First-principles data

Yb₂NiPdSb₂ in P4̄m2, in the unit cell of Yb₂PdPtSb₂ / GGA-PBEsol (remark: doubtful: the cells may be in different spin or electronic states, so their differences needn't come from the stated change) / bulk elastic modulus: 65 GPa
NaGaTe₂ in P4̄m2, +0.5% (001) biaxial strain / PBE0 / theoretical minimum direct energy gap: 1.837 eV / median optical transition energy: 5.930 eV
alpha-oxygen (O) / DFT-LDA / magnetic moment per atom: 1.00 μB per atom
NbSn2Se4Te2 in P3m1 / HSE06+D3(BJ) (remark: doubtful: it includes the strain energy of another functional's geometry) / formation energy: -0.23 eV atom⁻¹
LaSc3As4S4 in Pm / MACE-MPA-0 (machine-learned potential) (remark: without LO-TO splitting) / ω_max(Γ): 303 cm⁻¹
ZrGeO4 in I41/amd / r2SCAN meta-GGA / formation energy: -2.78 eV atom⁻¹
CaRuO₄ in I4₁/amd, -2% (001) biaxial strain / MACE-MPA-0 (machine-learned potential) / energy difference ΔE with respect to the unstrained lattice: 4.462 meV/atom / average in-plane stress (tensile positive): -2.447 GPa
Fe₂CoNi in I4/mmm / RPA@PBEsol (remark: doubtful: it includes the strain energy of another functional's geometry) / formation energy: -0.01 eV atom⁻¹
KZnInCl₆ in P312 / optPBE-vdW / conduction-band effective mass: 0.66 m_e
La₃YLu₂O₉ in P3m1, -1% (101̄0) biaxial strain / GGA-PBEsol / conduction-band effective mass: 1.84 m_e
Cs2CaZn2Te4 in C2/m / r2SCAN meta-GGA / density ρ: 4.798 g cm⁻³ / ⟨d_NN⟩: 2.969 Å / lattice parameter a: 17.14 Å / lattice parameter b: 4.494 Å / lattice parameter c: 8.974 Å / angle between the a and c axes of the conventional cell: 108.5 °
SnGe₄S₂Te₃ in Cm / SevenNet-l3i5 (machine-learned potential) (remark: without LO-TO splitting) / ω_max(Γ): 249 cm⁻¹
Ti₂SnHfS₈ in P3m1 / HSE06 hybrid DFT (remark: doubtful: it includes the strain energy of another functional's geometry) / formation energy: -1.23 eV atom⁻¹
C₃₄H₂₆ in P1̄, at a pressure of 1.5 GPa / DD-RSH-CAM / theoretical minimum direct energy gap: 3.270 eV
Hf₂ZrTiSe₈ in P2, +1.6% (100) biaxial strain / r2SCAN+D3(BJ) / volume: 25.0 A^3/atom
HgGaBr₄ in P1̄ / r2SCAN+rVV10 / theoretical band-gap energy: 2.66 eV
lanthanum lutetium oxide (LaLuO₃) in P3m1, ε_biax = +1.6% in the (112̄0) plane, all other strains zero / HSE06@PBE / theoretical band-gap energy: 5.85 eV [expt.: LaLuO3 (Pnma): optical gap = 5.6 eV (at an unstated temperature, on a single crystal)]
germanium telluride (GeTe) in I4/mmm / r2SCAN+rVV10 / density of states within about 0.2 eV of the Fermi energy: 0.211 states/eV per atom / average v_F: 8.149 10⁵ m/s
CdPb4Se2Te3 in C2/m, at 1.5 GPa / HSEsol / theoretical minimum direct energy gap: 1.188 eV
BiScOS₂ in P4/nmm / MACE-MPA-0 (machine-learned potential) / Voigt–Reuss–Hill shear modulus: 26.27 GPa / Young's modulus (Voigt–Reuss–Hill average): 70.17 GPa / C11: 126.3 GPa / C12: 56.97 GPa / C13: 41.33 GPa / C33: 111.5 GPa
MgHg4Zn2Se7 in Imm2 / r2SCAN meta-GGA / formation energy: -0.57 eV atom⁻¹
TaNbWMo in P4₂22 / rev-vdW-DF2 (remark: doubtful: it includes the strain energy of another functional's geometry) / formation energy: -0.11 eV atom⁻¹
Ga₆AsSb₅ in R3 / MS0 (remark: doubtful: it includes the strain energy of another functional's geometry) / formation energy: -0.16 eV atom⁻¹
Ag₆Cu in C2/m, +1.8% shear, axes [100] and [010] / r2SCAN meta-GGA / ⟨d_NN⟩: 2.757 Å / min. Cu–1NN distance: 2.734 Å / maximum first-shell Cu–neighbour separation r_max: 2.937 Å